Calculations on VN (P-6m2) (on the lattice of NbN) with DFT-PBEsol yield an average Fermi velocity of 2.007 10⁵ m/s.
With revPBE, we obtain for SiPd (P63/mmc) (remark: doubtful) an average Fermi velocity of 7.375 10⁵ m/s.
With DFT (LDA), we obtain for Mg2 Pd1 Zn1 (No. 123) (ε_[110] = -3%, uniaxial) (remark: doubtful) an average Fermi velocity of 8.673 10⁵ m/s and a ΔE vs. the undeformed cell of 5.065 meV atom⁻¹.
Calculations on 4H-Ag (No. 194) (P63/mmc before relaxation) with DFT (LDA) (remark: doubtful) yield an average Fermi velocity of 13.86 10⁵ m/s.
With DFT-PBE, we obtain for Ga2 N1 Sb1 (No. 115) an average Fermi velocity of 6.138 10⁵ m/s.
With DFT-PBE, we obtain for B2 ZrRu (No. 221) (under an applied pressure of 4 GPa) (remark: doubtful) an average Fermi velocity of 6.573 10⁵ m/s.
With DFT-r2SCAN, we obtain for ordered W0.5Mo0.5N (No. 25) (ε_[100] = +1%, uniaxial) an average Fermi velocity of 5.368 10⁵ m/s, a ΔE vs. the undeformed cell of 1.639 meV atom⁻¹ and an axial stress under uniaxial loading (tensile positive) of 5.352 GPa.
With DFT-PBEsol, we obtain for Au3Cd (Pm-3m) (remark: doubtful) an average Fermi velocity of 10.99 10⁵ m/s.
Calculations on L12 PtFe3 (No. 221) with DFT-PBEsol (remark: doubtful) yield an average Fermi velocity of 2.997 10⁵ m/s.
Calculations on C1 Hf1 (No. 194) (with the lattice vectors of HfN) with DFT (LDA) (remark: doubtful) yield an average Fermi velocity of 4.649 10⁵ m/s.
With DFT-PBEsol, we obtain for Gd2SeP (R-3m) (+1% biaxial strain in the (0001) plane) an average Fermi velocity of 4.030 10⁵ m/s, a largest on-site spin moment of 6.762 μB, a ΔE vs. the undeformed cell of 1.886 meV atom⁻¹ and a mean in-plane stress σ∥ (positive = tensile) of 1.335 GPa.
With PBE+D3(BJ), we obtain for Al2 Sn1 (No. 139) (with the lattice vectors of Al2Pb) an average Fermi velocity of 12.04 10⁵ m/s.
With DFT-PBE, we obtain for alpha-Ta2C (No. 164) ((0001) in-plane biaxial strain of -1.2%) (remark: doubtful) an average Fermi velocity of 4.022 10⁵ m/s.
With RPBE, we obtain for Al2 Cu1 Ni1 (No. 187) (remark: doubtful) an average Fermi velocity of 5.596 10⁵ m/s.
Calculations on Mn1 Te1 (No. 194) ((11-20) in-plane biaxial strain of +1.5%) with PBE+rVV10L yield an average Fermi velocity of 3.445 10⁵ m/s and a largest on-site spin moment of 3.768 μB. When Mn1 Te1 (P63/mmc) is measured, the ordered moment is 4.62 μB (for Mn, at 2 K, by neutron diffraction, on a single crystal).
With DFT-PBEsol, we obtain for L12 TiPt3 (Pm-3m) (+1% biaxial strain in the (110) plane) an average Fermi velocity of 2.720 10⁵ m/s, a ΔE vs. the undeformed cell of 4.340 meV atom⁻¹ and a mean in-plane stress σ∥ (positive = tensile) of 4.809 GPa.
Calculations on Al2 Mo1 Ti1 (No. 123) with BLYP (remark: doubtful) yield an average Fermi velocity of 2.855 10⁵ m/s.
With DFT-PBEsol, we obtain for Hg3 Sn1 (No. 12) an average Fermi velocity of 10.63 10⁵ m/s.
Calculations on niccolite (NiAs) (ε_[11-20] = +0.75%, uniaxial) with DFT-PBE (remark: doubtful) yield an average Fermi velocity of 5.270 10⁵ m/s.
Calculations on In3 Y1 (No. 221) (with the lattice vectors of YTl3) with LDA (VWN) (remark: doubtful) yield an average Fermi velocity of 7.043 10⁵ m/s.
With DFT-PBE, we obtain for Au1 Ti2 (No. 139) (under an applied pressure of 1.5 GPa) an average Fermi velocity of 3.602 10⁵ m/s.
With DFT-PBEsol, we obtain for EuGe2 (P6/mmm) an average Fermi velocity of 3.486 10⁵ m/s and a largest on-site spin moment of 6.642 μB.
With RPBE, we obtain for L12 Pt3Ag (No. 221) (remark: doubtful) an average Fermi velocity of 4.011 10⁵ m/s.
Calculations on Ag2 Li1 Tl1 (No. 139) with DFT-PBE (remark: doubtful) yield an average Fermi velocity of 10.73 10⁵ m/s.